First-principles data

Within r2SCAN+rVV10, a PdRb$_{8}$I$_{6}$(111) slab [Pm-3m] is found to have a surface energy γ of 0.22 J/m^2.

ZnBe2O3 [Cmc21] was studied in DFT-r2SCAN, where its formation energy per atom equals -2.51 eV atom⁻¹.

Within DFT-r2SCAN, LaLuB$_{2}$O$_{6}$ [R-3] is found to have a crystal density of 5.71 g/cm³, an energy relative to the most stable decomposition products of 30 meV atom⁻¹ and an atomization energy per atom of 7.08 eV atom⁻¹.

Ba$_{3}$LiTeF$_{5}$ [P4/nmm] was studied in DFT-r2SCAN, where its mean atomic volume equals 21.8 Å^3/atom.

Within r2SCAN+rVV10, W3SbSe5 [Cm] is found to have a mean atomic volume of 21.0 Å^3/atom.

The (0001) surface of Ta6Sn3C4 [P-6m2] was studied in DFT-r2SCAN, where its surface energy γ equals 0.08 J/m^2.

Ni$_{3}$Ca$_{4}$O$_{10}$ [P2$_{1}$/c] was studied in DFT-r2SCAN, where its formation energy per atom equals -2.05 eV atom⁻¹.

SnTa$_{3}$CsSb$_{4}$ [P6/mmm] was studied in r2SCAN+rVV10, where its mean atomic volume equals 29.4 Å^3/atom.

Within r2SCAN+rVV10, SrCa2Ni3 [C2/m] is found to have a crystal density of 3.70 g/cm³, an energy relative to the most stable decomposition products of 28 meV atom⁻¹, an atomization energy per atom of 3.58 eV atom⁻¹ and a total DOS at the Fermi energy of 0.60 per eV per atom.

CuAu7(SeO3)8 [P-1] was studied in DFT-HSE06, where its calculated bandgap equals 1.76 eV.

Within DFT-r2SCAN, Ta$_{5}$TiZrGd$_{5}$Ca$_{12}$O$_{36}$ [P-1] (remark: the magnetic order is undecided) is found to have a max. atomic moment of 6.84 μB and a saturation magnetic polarisation J$_{s}$ of 0.52 T.

In$_{3}$BiTe$_{4}$ [Pm-3m] was studied in r2SCAN+rVV10, where its magnetization M equals 0.00 Bohr magnetons per atom.

PtTi4O10 [I41/a] was studied in DFT-r2SCAN, where its mean atomic volume equals 11.6 Å^3/atom.

GdBi6Ge5SbTe14 [Cm] was studied in r2SCAN+rVV10, where its bulk modulus B equals 30 GPa.

Within r2SCAN+rVV10, Al$_{2}$BaAs$_{2}$ [P2$_{1}$/c] is found to have a bulk modulus B of 45 GPa.

Within DFT-r2SCAN, the (001) surface of NaHf2Ta2Al13Si [P4/nmm] is found to have a surface energy γ of 0.26 J/m^2.

Within DFT-HSE06, ScBiO$_{4}$ [P4/m] is found to have a mean atomic volume of 16.0 Å^3/atom.

Sc$_{4}$B$_{2}$N$_{3}$ [P-3m1] was studied in DFT-r2SCAN, where its bulk modulus B equals 205 GPa.

MgSrTe$_{2}$ [P2$_{1}$/c] was studied in DFT-HSE06, where its calculated bandgap equals 2.70 eV.

Na8(O2)(OH)6 [P-1] was studied in DFT-HSE06, where its calculated bandgap equals 4.28 eV.

Within r2SCAN+rVV10, Cd30SnSe16S16 [Cm] is found to have a shear modulus of 15 GPa and an elastic modulus of 41 GPa.

Within DFT-r2SCAN, Rb$_{10}$Cs$_{4}$Si$_{4}$Te$_{3}$F$_{24}$ [R-3m] is found to have a formation energy per atom of -2.98 eV atom⁻¹.

Within DFT-r2SCAN, trirutile-type nickel tantalate is found to have a mean atomic volume of 11.3 Å^3/atom. In the lab, NiTa2O6 (P42/mnm) shows a volume of 11.33 Å³/atom (diffraction).

Sc2ZrTlP2S2 [R-3m] was studied in DFT-r2SCAN, where its magnetization M equals 0.00 Bohr magnetons per atom.

Ti$_{2}$SrBa$_{2}$O$_{7}$ [I4/mmm] was studied in r2SCAN+rVV10, where its calculated bandgap equals 2.37 eV.

TiAlInZnN$_{4}$ [Pc] was studied in DFT-r2SCAN, where its formation energy per atom equals -0.94 eV atom⁻¹.

Within DFT-r2SCAN, a Zn$_{6}$Pd$_{4}$Rh$_{4}$Te(001) slab [P4mm] is found to have a r²SCAN adsorption energy E$_{ads}$ of molecularly adsorbed H$_{2}$ of -0.55 eV.

Within HSEsol, β-zinc phosphate is found to have a magnetization M of 0.00 Bohr magnetons per atom.

W$_{6}$ZnO$_{12}$ [R-3] was studied in DFT-r2SCAN, where its formation energy per atom equals -1.95 eV atom⁻¹.

Within DFT-r2SCAN, cubic perovskite SrCoO3 [Pm-3m] is found to have a bulk modulus B of 163 GPa.

$\mathrm{N_{i}}$ in SnGaLa [P3m1] was studied in DFT-r2SCAN, where its binding energy E$_{b}$ of one inserted N atom equals 0.79 eV, its excess volume of the cell with one added N atom over the pristine cell equals 12.9 Å^3 and its ΔM$_{tot}$ of the cell on adding one N atom equals 0.00 μB.

Within r2SCAN+rVV10, Cr$_{3}$Al$_{4}$Cd$_{2}$Te$_{12}$ [P-3m1] (remark: the magnetic order is undecided) is found to have a magnetization M of 0.47 Bohr magnetons per atom.